Simulation summary

Compound  Space group  System  expt.  Theory  Result
delafossite PdCoO2  R-3m  -  a = 2.831, c = 17.746 Å (delafossite 3R, hexagonal setting, powder X-ray diffraction)  DFT (LDA)  lattice parameter a 2.785 Å; c-axis lattice parameter 17.53 Å; density 8.348 g/cm3; nearest-neighbor distance averaged over all atoms 1.893 Å; min. internuclear distance 1.866 Å
6R-CaSi2  -  Al_Si defect (site 1 of 2), 6.25% Al substitution  -  DFT-PBEsol  lattice parameter a 3.886 Å; c-axis lattice parameter 29.72 Å; average nearest-neighbor distance at the 3-coordinate dopant site 2.395 Å; volume change per atom 1.274 %
IPZr  -  two-dimensional (2D) nanosheet  -  DFT (r2SCAN)  lattice parameter a 3.920 Å; thickness excluding van der Waals radii 3.230 Å
tetragonal O3SrTi  I4/mcm, No. 140  -  a = 5.507, c = 7.796 Å (50 K); O3SrTi (Pm-3m): density = 5.1 g/cm³  DFT-PBE  lattice parameter a 5.558 Å; c-axis lattice parameter 7.898 Å; density 4.996 g/cm3; nearest-neighbor distance averaged over all atoms 2.111 Å; mean separation ⟨d⟩ between strontium and its 12 closest neighbors 2.785 Å
K4P2Zn  R-3m, No. 166  Sr_K defect (10-fold site), 1 of 16 replaced  -  DFT-PBEsol  lattice parameter a 5.570 Å; c-axis lattice parameter 25.67 Å; average nearest-neighbor distance at the 10-coordinate dopant site 3.584 Å; volume change per atom -1.194 %
Ga3InS2Se2  P3m1, No. 156  Cl_Se defect (site 2 of 2), 1 of 8 replaced  -  PBE+D3(BJ)  lattice parameter a 3.752 Å; c-axis lattice parameter 15.85 Å; average nearest-neighbor distance at the 3-coordinate dopant site 2.594 Å; volume change per atom -0.121 %
NbW3Se2S2Te4  Pm  -  -  PBE+D3(BJ)  lattice parameter a 5.872 Å; unit-cell parameter b 3.369 Å; c-axis lattice parameter 13.19 Å; β (conventional cell) 90.61 °
CdHgSe2  P3m1, No. 156  Sb_Se defect (next to 3 Cd and 1 Hg), 1 of 18 replaced  -  DFT-PBE  lattice parameter a 4.418 Å; c-axis lattice parameter 7.260 Å; average nearest-neighbor distance at the 4-coordinate dopant site 2.780 Å; volume change per atom 0.963 %
C2HfSi  R3m, No. 160  P_C defect (next to 1 Hf and 3 Si), 1 of 14 replaced  -  DFT (LDA)  lattice parameter a 3.294 Å; c-axis lattice parameter 16.83 Å; average nearest-neighbor distance at the 4-coordinate dopant site 2.355 Å; volume change per atom 3.484 %
oP10-B4Fe  -  P_B defect (6-fold site), 6.25% P substitution  -  DFT-PBEsol  lattice parameter a 4.642 Å; unit-cell parameter b 5.337 Å; c-axis lattice parameter 2.996 Å; average distance from the dopant site to its nearest neighbor 1.882 Å; volume change per atom 5.005 %
SiGe5N8  Pm  Ce substituting for Ge (site 3 of 5), 20% Ce  -  DFT (r2SCAN)  lattice parameter a 8.217 Å; unit-cell parameter b 3.072 Å; c-axis lattice parameter 8.315 Å; average nearest-neighbor distance at the 4-coordinate dopant site 2.233 Å; volume change per atom 6.836 %
AlInS4Zn  R3m, No. 160  -  -  DFT-PBE  lattice parameter a 3.953 Å; c-axis lattice parameter 32.48 Å
CoNi3Si8  Cmmm, No. 65  As_Si defect (next to 2 Co, 2 Ni and 6 Si), 12.5% As substitution  -  DFT-PBEsol  lattice parameter a 7.649 Å; unit-cell parameter b 10.88 Å; c-axis lattice parameter 3.824 Å; average nearest-neighbor distance at the 10-coordinate dopant site 2.592 Å; volume change per atom 3.713 %
CNTi2  I41/amd, No. 141  -  -  DFT-PBE  lattice parameter a 4.282 Å; c-axis lattice parameter 8.599 Å
MoSTe  P63mc, No. 186  N_S defect, 12.5% N substitution  -  PBE+D3(BJ)  lattice parameter a 3.305 Å; c-axis lattice parameter 12.66 Å; average nearest-neighbor distance at the 3-coordinate dopant site 2.001 Å; volume change per atom -1.247 %
NbSSe  Pm, No. 6  -  -  r2SCAN+D3(BJ)  lattice parameter a 5.899 Å; unit-cell parameter b 3.399 Å; c-axis lattice parameter 6.544 Å; β (conventional cell) 107.9 °
WMoTe4  P-3m1  Fe substituting for Mo, 1 in 6  -  rev-vdW-DF2  lattice parameter a 3.533 Å; c-axis lattice parameter 28.12 Å; average nearest-neighbor distance at the 6-coordinate dopant site 2.621 Å; volume change per atom -0.304 %
LaN4Y3  Cmmm, No. 65  -  -  DFT-PBEsol  lattice parameter a 7.029 Å; unit-cell parameter b 9.922 Å; c-axis lattice parameter 3.503 Å
NbSi2Ta  Pmm2, No. 25  Ga_Si defect (next to 2 Nb, 6 Si and 4 Ta), 12.5% Ga substitution  -  DFT-PBEsol  lattice parameter a 3.270 Å; unit-cell parameter b 3.967 Å; c-axis lattice parameter 4.828 Å; average nearest-neighbor distance at the 12-coordinate dopant site 2.837 Å; volume change per atom 0.172 %
As2Te3  C2/m, No. 12  P_Te defect (site 2 of 3), 1 of 18 replaced  -  PBE+D3(BJ)  lattice parameter a 14.26 Å; unit-cell parameter b 3.954 Å; c-axis lattice parameter 9.553 Å; average nearest-neighbor distance at the 5-coordinate dopant site 2.765 Å; volume change per atom -2.228 %
GaInSb2  -  (11-20)-oriented slab, slab thickness of about 9 Å  -  DFT-PBEsol  lattice parameter a 7.351 Å; unit-cell parameter b 7.715 Å; nearest-neighbor distance averaged over all atoms 2.682 Å; thickness excluding van der Waals radii 7.543 Å
Hf3TaC2N2  R-3m  -  -  DFT-PBE  lattice parameter a 3.220 Å; c-axis lattice parameter 31.45 Å
MoS2TaTe2  Cm, No. 8  -  -  PBE+D3(BJ)  lattice parameter a 26.81 Å; unit-cell parameter b 3.321 Å; c-axis lattice parameter 5.916 Å; density 7.701 g/cm3; nearest-neighbor distance averaged over all atoms 2.529 Å; β (conventional cell) 102.5 °
Ge4SiSn  P3m1, No. 156  Ga_Si defect, 1 of 4 replaced  -  DFT-PBE  lattice parameter a 4.143 Å; c-axis lattice parameter 10.23 Å; average nearest-neighbor distance at the 4-coordinate dopant site 2.500 Å; volume change per atom 0.287 %
PtS3TaTe  -  two-dimensional (2D) nanosheet  -  DFT-PBEsol  lattice parameter a 3.428 Å; unit-cell parameter b 5.985 Å; nearest-neighbor distance averaged over all atoms 2.449 Å; thickness excluding van der Waals radii 3.317 Å; mean separation ⟨d⟩ between tellurium and its 3 closest neighbors 2.770 Å
CaF2Na2O  P4/mmm, No. 123  -  -  DFT-PBE  lattice parameter a 4.715 Å; c-axis lattice parameter 4.606 Å
2H-CuGaO2  P63/mmc, No. 194  F_O defect, 6.25% F substitution  -  DFT-PBEsol  lattice parameter a 2.990 Å; c-axis lattice parameter 11.55 Å; average nearest-neighbor distance at the 4-coordinate dopant site 2.094 Å; volume change per atom 2.176 %
As4In5Sb  R3m, No. 160  Mg_In defect (site 1 of 5), 6.67% Mg substitution  -  DFT-PBEsol  lattice parameter a 4.363 Å; c-axis lattice parameter 53.33 Å; average nearest-neighbor distance at the 4-coordinate dopant site 2.611 Å; volume change per atom -0.583 %
C2SiSn  P3m1, No. 156  -  -  DFT-PBE  lattice parameter a 3.347 Å; c-axis lattice parameter 11.04 Å
δ-MoN  P63mc, No. 186  -  a = 5.725, c = 5.608 Å (hexagonal, superstructure cell with doubled axes)  DFT-PBE  lattice parameter a 5.750 Å; c-axis lattice parameter 5.658 Å
Co2B  I4/mcm  -  a = 5.006, c = 4.212 Å (tetragonal), density = 8.05 g/cm³ (tetragonal)  DFT-PBE  lattice parameter a 4.960 Å; c-axis lattice parameter 4.268 Å; density 8.142 g/cm3; nearest-neighbor distance averaged over all atoms 2.131 Å; min. internuclear distance 2.131 Å
B2 CoSi  -  Ni_Co defect, 1 of 16 replaced  -  DFT-PBE  lattice parameter a 2.787 Å; average nearest-neighbor distance at the 8-coordinate dopant site 2.415 Å; volume change per atom 0.229 %